Computed values

[MACE-MPA-0 (machine-learned potential)] ZrCoNi [Cmcm, No. 63]: mean atomic volume = 15 A^3/atom
[PBEsol] YCu2AlGa [I4mm, No. 107], at 15 GPa: mean atomic volume = 15 A^3/atom
[SCAN+rVV10] stannous oxide (SnO) [Pca21, No. 29], +1.5% uniaxial strain along [100]: mean atomic volume = 19 A^3/atom; vs expt.: unstrained SnO (P4/nmm): volume 18.13 Å³/atom (296 K, diffraction)
[PBEsol] Fe5MnPt6 [Immm, No. 71] (remark: not the ground state): mean atomic volume = 14 A^3/atom
[rSCAN] MgPd3Cu2 [P-3m1], +4.5% biaxial strain in the (10-10) plane: mean atomic volume = 15 A^3/atom
[MACE-MPA-0 (machine-learned potential)] Hf3ZrO2Te2 [P3m1]: mean atomic volume = 18 A^3/atom
[PBE0] RbNaGeF6 [P312, No. 149]: mean atomic volume = 18 A^3/atom
[MACE-MPA-0+D3(BJ) (machine-learned potential)] Be2Cl3I [Cm, No. 8]: mean atomic volume = 27 A^3/atom